First-principles data

HgMgSe2 (Pmn2_1, orthorhombic)
functional: DFT (r2SCAN)
calculated smallest direct gap: 1.108 eV

Pd3Sr2 (Immm, orthorhombic)
functional: DFT-PBEsol
longitudinal speed of sound in a polycrystal: 3.837 km/s
transverse speed of sound in a polycrystal: 1.935 km/s
elastic Debye temperature: 228.4 K

In2LiAsTe2 (I-4m2, tetragonal)
functional: r2SCAN+D4
electron effective mass: 0.11 electron masses

WIrO4 (I4_1md, tetragonal)
functional: HISS
largest spin moment on one atom: 0.567 μB

Sn3CuBa (I4mm, tetragonal), -1% (100) biaxial strain
functional: DFT (LDA)
calculated band gap: 0.00 eV

AlScO3 (R-3, rhombohedral)
functional: DFT-PBEsol
remark: without LO-TO splitting
highest zone-center phonon: 690 cm⁻¹

V2CdZnCu2O8 (C2/m, monoclinic), biaxially strained by +4.5% in the (001) plane, cell otherwise fixed
functional: DFT (r2SCAN)
shortest distance from Zn to its first shell of neighbours: 2.174 Å
longest distance from Zn to its first shell of neighbours: 2.220 Å

AuAg3S2 (R32, rhombohedral)
functional: PET-OMAD-S+D3(BJ) (machine-learned potential)
lowest optical phonon at the zone centre (negative if imaginary): 16.90 cm⁻¹

PtTe5 (P2/m, monoclinic), +3.38% shear deformation between [010] and [100]
functional: PET-OMat-S (machine-learned potential)
energy relative to the unstrained cell: 2.917 meV/atom
shear stress: 0.851 GPa

Ti2Y (R-3m, rhombohedral), cell parameters taken from YSc2
functional: DFT (r2SCAN)
mean distance to the nearest neighbour: 3.089 Å
mean distance from the Ti site to its 12 nearest neighbours: 3.337 Å

Mg2GeO4 (I-42d)
functional: DFT-PBEsol
remark: doubtful
hole mass (harmonic mean over directions): 3.151 m_e

FeSnF6 (R-3)
functional: LDA+U
largest spin moment on one atom: 3.761 μB

GaTaO4 (C2/m)
functional: DFT (r2SCAN)
formation energy: -2.68 eV per atom

Ga3Ir2Ti3 (P-62m, hexagonal)
functional: hybrid DFT (HSE06)
density of states within about 0.2 eV of the Fermi level: 0.175 states/eV per atom

GeCl2 (P2_12_12_1, orthorhombic)
functional: HSE06+BSE
refractive index at 589 nm with excitons: 2.595

Ni8PtPdCo2 (C2/m, monoclinic)
functional: DFT-PBEsol
remark: doubtful: it relaxed to a cell whose proportions differ from the given one's by over 8%
density of states within about 0.4 eV of the Fermi level: 1.368 states/eV per atom
spin polarisation near the Fermi level: -66.21 %
shear modulus (Hill average): 108.6 GPa
Young's modulus (Hill average): 281.4 GPa
highest zone-centre vibration of the computed cell: 293.7 cm⁻¹
largest spin moment on one atom: 1.826 μB

Zn4Pb2S5Se (R3m, rhombohedral)
functional: hybrid DFT (HSE06)
remark: without LO-TO splitting
highest zone-center phonon: 326 cm⁻¹

YAgNi (Imma)
functional: MACE-MPA-0 (machine-learned potential)
remark: without LO-TO splitting
highest zone-center phonon: 207 cm⁻¹

In2CdSiAsP3 (Cm, monoclinic)
functional: DFT-PBEsol
volume: 23.7 Å³ per atom

Sn2AuNi3 (P6/mmm, hexagonal)
functional: N12
density of states within about 0.2 eV of the Fermi level: 0.549 states/eV per atom

AuSr2 (Pnnm, orthorhombic), -1.2% (010) biaxial strain
functional: DFT (r2SCAN)
remark: without LO-TO splitting
highest zone-center phonon: 131 cm⁻¹

Pb6STe5 (C2/m, monoclinic)
functional: TASK
calculated band gap: 1.50 eV

AgNO3 (R3c, rhombohedral)
functional: RS-DDH
calculated band gap: 3.73 eV

In3Al3NP5 (P3m1), at 1.5 GPa
functional: GFN1-xTB (tight binding)
volume: 21.9 Å³ per atom

A15 PdTi3
functional: MACE-MPA-0 (machine-learned potential)
remark: without LO-TO splitting
highest zone-center phonon: 292 cm⁻¹

Y3Sc2InN6 (C2/m)
functional: r2SCAN+D3(BJ)-ATM
volume: 13.2 Å³ per atom

KCsS (R-3m, rhombohedral), cell parameters taken from CsKSe
functional: hybrid DFT (HSE06)
calculated band gap: 2.75 eV

Ca2KRbSb2 (P4mm, tetragonal)
functional: rSCAN
formation energy: -0.96 eV per atom

SnZnNa2S4 (I-42m, tetragonal)
functional: PBEsol+D3(BJ)
elastic constant C11: 48.14 GPa
elastic constant C12: 48.74 GPa
elastic constant C13: 37.20 GPa
elastic constant C33: 81.68 GPa
elastic constant C44: -10.48 GPa

BaGe2 (P-3m1, trigonal)
functional: DFT-PBEsol
volume: 26.9 Å³ per atom
lab value: BaGe2 (I41/amd): volume = 27.76 Å³/atom (diffraction)

Sn2GeSi (P3m1, trigonal)
functional: PET-OMAD-S (machine-learned potential)
bulk modulus: 51 GPa

Al3Ru2Ca (P4/mmm, tetragonal)
functional: SevenNet-0 (machine-learned potential)
formation energy: -0.53 eV per atom